{"compound": "Ge4S2SeTe", "space_group": "Cm", "system": "under 2 GPa", "method": "DFT (LDA)", "volume [Å³ per atom]": 20.6}
{"compound": "InGaSb2 (indium gallium antimonide)", "space_group": "P4/nmm", "method": "DFT-HSE06", "volume [Å³ per atom]": 26.0}
{"compound": "GaAs", "space_group": "P42/mnm", "method": "r2SCAN0", "theoretical smallest direct gap [eV]": 2.236, "experiment": "GaAs (sphalerite, F-43m): band gap = 1.43 eV (at Γ)"}
{"compound": "CaCO3", "space_group": "C2/m", "method": "DFT-HSE06", "theoretical band gap [eV]": 6.25}
{"compound": "CeCuGe (cerium copper germanide)", "space_group": "P6_3/mmc", "method": "PBEsol+SOC", "net magnetic moment [μB per atom]": 0.29, "experiment": "saturation moment per atom = 0.4 μB (powder, 4.2 K, magnetization to 35 T extrapolated to zero field)"}
{"compound": "SnW4S3Se7", "space_group": "P3m1", "method": "GFN1-xTB (tight binding)", "density of states within about 0.4 eV of the Fermi level [states/eV per atom]": 0.364, "shear modulus (Hill average) [GPa]": 32.52, "Young's modulus (Hill average) [GPa]": 84.26, "elastic constant C11 [GPa]": 148.5, "elastic constant C12 [GPa]": 15.42, "elastic constant C13 [GPa]": 44.83}
{"compound": "Sc2SeTe", "space_group": "P63/mmc", "method": "DFT-PBEsol", "resistivity at 300 K [μΩ cm]": 39.5}
{"compound": "WGe5C6", "space_group": "C222", "system": "under 6 GPa", "method": "PET-OMAD-S (machine-learned potential)", "volume [Å³ per atom]": 11.9}
{"compound": "delafossite AgAlO2", "space_group": "R-3m", "system": "+0.75% biaxial strain in the (10-10) plane", "method": "PBEsol on HSE06 bands+SOC", "electron mobility at 300 K (mean over directions) [cm²/(V s)]": 108.4, "electron mobility at 300 K (in the strained plane, on average) [cm²/(V s)]": 130.7, "electron mobility at 300 K (normal to the strained plane) [cm²/(V s)]": 63.76, "hole mobility at 300 K (mean over directions) [cm²/(V s)]": 14.72, "hole mobility at 300 K (in the strained plane, on average) [cm²/(V s)]": 13.08, "hole mobility at 300 K (normal to the strained plane) [cm²/(V s)]": 18.00}
{"compound": "Ba3TaN3", "space_group": "Cmcm", "method": "DFT-PBEsol", "formation energy [eV per atom]": -0.87}
{"compound": "CdGeN2", "space_group": "I-42d", "method": "CAM-B3LYP", "volume [Å³ per atom]": 13.0}
{"compound": "Sr2Ni3P4 (strontium nickel phosphide)", "space_group": "P-4m2", "method": "LAK", "density of states within about 0.2 eV of the Fermi level [states/eV per atom]": 0.503}
{"compound": "In4GaN5 (indium gallium nitride)", "space_group": "Imm2", "method": "HISS", "theoretical smallest direct gap [eV]": 1.481, "experiment": "Ga0.2In0.8N (alloy, P63mc): band gap = 0.98 eV (film, 10 K, photoluminescence)"}
{"compound": "tetragonal Cu2HgI4", "method": "GFN1-xTB (tight binding)", "volume [Å³ per atom]": 33.5, "experiment": "volume = 32.45 Å³/atom (diffraction)"}
{"compound": "open-framework Si (Si24)", "space_group": "Cmcm", "system": "+1% biaxial strain in the (010) plane, other dimensions held", "method": "SCAN+rVV10", "theoretical smallest direct gap [eV]": 0.790, "experiment": "unstrained Si (Cmcm): smallest direct gap = 1.39 eV (powder, optical absorption edge)"}
{"compound": "CrZrCN", "space_group": "R3m", "method": "rVV10", "remark": "not the ground state", "density of states within about 0.2 eV of the Fermi level [states/eV per atom]": 0.500, "mean Fermi velocity [10⁵ m/s]": 3.096, "spin polarisation near the Fermi level [%]": 55.38, "largest spin moment on one atom [μB]": 2.380}